Q: What does rev-vdW-DF2 give for 2H-molybdenum(IV) telluride?
A: The volume is 25 Å³ per atom.
Experiment gives it a volume of 24.96 Å³/atom (diffraction).

Task: estimate the DFT (PBEsol) result for tetragonal CoNiSi$_{4}$ (cobalt nickel silicide) [I4$_{1}$/amd].
Answer: volume 13 Å³ per atom

Task: estimate the MACE-MPA-0 (machine-learned potential) result for cubic intermetallic Al$_{12}$AgAu$_{3}$ [Im-3m].
Answer: volume 16 Å³ per atom

Task: estimate the SevenNet-0 (machine-learned potential) result for hexagonal SrFCl [P6$_{3}$/mmc].
Answer: volume 22 Å³ per atom
As measured, SrFCl (P4/nmm) has a volume of 19.74 Å³/atom (diffraction).

Q: What does DFT (r2SCAN) give for PdSeS [Pca21] (remark: doubtful: it relaxed to a cell whose proportions differ from the given one's by over 8%)?
A: The volume is 22 Å³ per atom.

Q: What does DFT (PBEsol) give for orthorhombic Nb$_{2}$GeS [Imm2]?
A: The volume is 16 Å³ per atom.

Q: What does PET-MAD-S 1.6 (machine-learned potential) give for monoclinic intermetallic Mg$_{5}$AlIn [C2/m]?
A: The volume is 22 Å³ per atom.

Q: What does PET-OMAD-S (machine-learned potential) give for rhombohedral SrLi$_{4}$CTe [R3m]?
A: The volume is 17 Å³ per atom.

Q: What does PET-MAD-S 1.6+D3(BJ) (machine-learned potential) give for AlBN2 [R3m]?
A: The volume is 8 Å³ per atom.

Q: What does PET-OMAD-S (machine-learned potential) give for monoclinic BaSnS$_{2}$ (barium tin sulfide) [P2$_{1}$/c]?
A: The volume is 28 Å³ per atom.
Experiment gives it a volume of 28.57 Å³/atom (diffraction).

Task: estimate the DFT (PBE) result for cubic perovskite potassium zinc trifluoride [Pm-3m].
Answer: volume 14 Å³ per atom
In the lab, it shows a volume of 13.29 Å³/atom (diffraction).

Q: What does EAM (force field) give for triclinic intermetallic FePtNi [P1]?
A: The volume is 12 Å³ per atom.

Q: What does PET-MAD-S 1.6 (machine-learned potential) give for trigonal intermetallic Sr$_{4}$Al$_{3}$InSn$_{4}$ [P3m1]?
A: The volume is 30 Å³ per atom.

Task: estimate the DFT (r2SCAN) result for BeZn2F6 [C222].
Answer: volume 19 Å³ per atom

Q: What does PET-OMat-S (machine-learned potential) give for monoclinic Mg$_{2}$SnGeN$_{4}$ [Pc]?
A: The volume is 13 Å³ per atom.

Q: What does PBE+D3(BJ) give for BiSbI6 [R3]?
A: The volume is 41 Å³ per atom.